Simulation summary

* Li3Yb3BiSb2 in P-62m: r2SCAN V/N 24.6 Å^3/atom
* SnBr2 (tin(II) bromide) in Pnnm: r²SCAN+rVV10 density 4.47 g/cc, formation energy with respect to competing phases 55 meV/atom, cohesive energy per atom 2.92 eV/atom; vs experiment: SnBr2 (Pnma): density = 4.923 g/cm³, cohesive energy = 193 kcal/mol (298 K)
* Pb2XeI2F2 in I4/mmm: r²SCAN+rVV10 calculated band gap 2.59 eV
* Bi5Al3Br12 in R32: r²SCAN+D4 V/N 37.7 Å^3/atom
* Ba4CuRuO8 in C2/m: r2SCAN density 6.49 g/cc, cohesive energy per atom 5.13 eV/atom, electronic density of states at the Fermi level N(EF) 0.20 per eV per atom
* tetragonal CoSe in P4/nmm: r2SCAN V/N 19.3 Å^3/atom; vs experiment: CoSe (P63/mmc): volume = 15.12 Å³/atom (diffraction)
* RhOsO4 in Cmmm: r2SCAN magnetic moment per atom 0.00 μB per atom
* CaTa2O6 (calcium metatantalate) in C2/m: PBE V/N 14.2 Å^3/atom; vs experiment: CaTa2O6 (Pnma): volume = 12.41 Å³/atom (diffraction)
* KYbO2 in P6_3/mmc: the free ion's multiplets effective paramagnetic moment μ_eff of the isolated f-electron ion at 300 K 4.5 μ_B
* Na5Mn5P4N in P4/n: r2SCAN formation energy from the elements -0.62 eV/atom
* Fe2UO6 in P4_2/mnm, transition: Néel: r²SCAN+U fit to orders Curie–Weiss temperature ΘCW from exchange parameters fitted to magnetic orderings -516 K, spin-wave bandwidth (total-energy mapping method) 45 meV, spin-wave velocity (total-energy mapping) 14.8 km/s
* KBaLaI6 in Fdd2: r2SCAN V/N 57.2 Å^3/atom